Simulation summary

At the LDA level, tetragonal Ag1 Bi1 Li2 (space group P4/mmm, No. 123) (P4/mmm atomic arrangement with 33% mixed pairs) (remark: doubtful) shows a density of states within about 0.4 eV of the Fermi level of 0.239 states/eV per atom and an energy relative to the Fm-3m order of 79.86 meV/atom.
At the LAK level, orthorhombic Ir2 O8 Ru1 W1 (space group Pmmm, No. 47) shows a density of states within about 0.4 eV of the Fermi level of 0.427 states/eV per atom.
At the optB88-vdW level, tetragonal As1 Cs1 Fe2 Si1 (space group I4mm, No. 107) (ferromagnetic (001) planes stacked antiferromagnetically) shows a density of states within about 0.4 eV of the Fermi level of 0.801 states/eV per atom and a largest spin moment on one atom of 1.330 μB.
At the PBE level, tetragonal Co9 Mo1 Ta1 Ti1 (space group P4mm, No. 99) shows a density of states within about 0.4 eV of the Fermi level of 1.004 states/eV per atom.
According to PBEsol, orthorhombic Au4 In7 Sb1 (space group Amm2, No. 38) (at a pressure of 4 GPa) has a density of states within about 0.4 eV of the Fermi level of 0.311 states/eV per atom.
According to rev-vdW-DF2, monoclinic Al2 B4 N5 Sb1 (space group Cm, No. 8) (remark: doubtful: the cells may differ in a second way, such as a distortion that only some of them made, so their differences needn't come from the stated change) has a density of states within about 0.4 eV of the Fermi level of 0.092 states/eV per atom.
According to PBE, tetragonal chromium nitride (space group I4/mmm, No. 139) (under uniaxial strain of -2.4% in the [110] direction) (remark: doubtful) has a density of states within about 0.4 eV of the Fermi level of 0.534 states/eV per atom.
At the PBE level, trigonal C1 Hf3 Mo3 N5 (space group P3m1, No. 156) (constrained to the Ti<sub>3</sub>Mo<sub>3</sub>CN<sub>5</sub> lattice) shows a density of states within about 0.4 eV of the Fermi level of 0.392 states/eV per atom.
According to PBEsol, orthorhombic ordered Zr<sub>0.5</sub>Ti<sub>4.5</sub>Ge<sub>3</sub> (space group Amm2, No. 38) (under biaxial strain of +1.6% in the (010) plane) has a density of states within about 0.4 eV of the Fermi level of 0.757 states/eV per atom, an energy relative to the unstrained cell of 5.594 meV/atom and a mean in-plane stress, positive in tension of 3.986 GPa.
At the optB88-vdW level, tetragonal Br2 Fe2 O5 Sr3 (space group I4/mmm, No. 139) (under biaxial strain of +1.5% in the (001) plane) (remark: not the ground state) shows a density of states within about 0.4 eV of the Fermi level of 0.338 states/eV per atom, a spin polarisation near the Fermi level of -23.58 % and a largest spin moment on one atom of 3.345 μB. In the lab, Br2 Fe2 O5 Sr3 (I4/mmm) shows an ordered moment of 4.07 μB (for Fe, at 2 K, by neutron diffraction, on a powder).
According to vdW-DF-cx, L11 PtCo (space group R-3m, No. 166) (remark: not the ground state) has a density of states within about 0.4 eV of the Fermi level of 1.534 states/eV per atom and a largest spin moment on one atom of 1.718 μB. Experimentally, PtCo (P4/mmm) has an ordered moment of 1.7 μB (powder, for Co, neutron diffraction).
At the PBE level, hexagonal Al1 C4 Si1 W6 (space group P-6m2, No. 187) (under uniaxial strain of +2% in the [1-100] direction) shows a density of states within about 0.4 eV of the Fermi level of 0.594 states/eV per atom.
At the r2SCAN level, Th2Zn17-type Th<sub>2</sub>Co<sub>17</sub> shows a density of states within about 0.4 eV of the Fermi level of 0.970 states/eV per atom, a spin polarisation near the Fermi level of -66.12 % and a largest spin moment on one atom of 1.877 μB.
According to WC, cubic Hg3 Mn4 Pd1 (space group Im-3m, No. 229) (remark: doubtful: the average over energy may be far from the value at the Fermi level itself, and can even change the other way) has a density of states within about 0.4 eV of the Fermi level of 0.624 states/eV per atom.
At the rev-vdW-DF2 level, monoclinic Ta1 Te8 Zr3 (space group P2/m, No. 10) (remark: doubtful: the average over energy may be far from the value at the Fermi level itself, and can even change the other way) shows a density of states within about 0.4 eV of the Fermi level of 0.431 states/eV per atom.
At the RPBE level, tetragonal divanadium hydride (space group I4<sub>1</sub>/amd, No. 141) shows a density of states within about 0.4 eV of the Fermi level of 0.714 states/eV per atom.
According to PBEsol, orthorhombic Nb1 Si8 Ta1 Ti2 V4 (space group Amm2, No. 38) (under uniaxial strain of -2.4% in the [100] direction) has a density of states within about 0.4 eV of the Fermi level of 0.622 states/eV per atom, an energy relative to the unstrained cell of 1.561 meV/atom and a uniaxial stress, positive in tension of -1.210 GPa.
According to WC, MoCoAl10 (space group R-3) (+2.4% biaxial strain in the (0001) plane, other dimensions held) has a density of states within about 0.4 eV of the Fermi level of 0.484 states/eV per atom.
According to WC, orthorhombic Ge2 Hf1 Se8 Zr1 (space group C222, No. 21) (at a pressure of 4 GPa) has a density of states within about 0.4 eV of the Fermi level of 0.547 states/eV per atom.
At the PBEsol level, MnFe2Pt4Ni5 (space group P4mm) (-3% uniaxial strain along [001]) shows a density of states within about 0.4 eV of the Fermi level of 0.932 states/eV per atom, a spin polarisation near the Fermi level of -32.52 %, a largest spin moment on one atom of 3.420 μB, an energy relative to the unstrained cell of 5.772 meV/atom and a uniaxial stress, positive in tension of -4.703 GPa.
At the PBE level, Hf5ZrN6 (space group P-6m2) (-3.6% biaxial strain in the (11-20) plane) shows a density of states within about 0.4 eV of the Fermi level of 0.214 states/eV per atom, an energy relative to the unstrained cell of 60.50 meV/atom and a mean in-plane stress, positive in tension of -23.72 GPa.
According to PBE, cubic osmium ditelluride (space group Pa-3, No. 205) (remark: doubtful) has a density of states within about 0.4 eV of the Fermi level of 0.099 states/eV per atom.
At the PBEsol level, trigonal Hf1 N6 W5 (space group P-31m, No. 162) shows a density of states within about 0.4 eV of the Fermi level of 0.431 states/eV per atom.
According to PBEsol, NbO2 (space group I4/mmm) has a density of states within about 0.4 eV of the Fermi level of 0.502 states/eV per atom.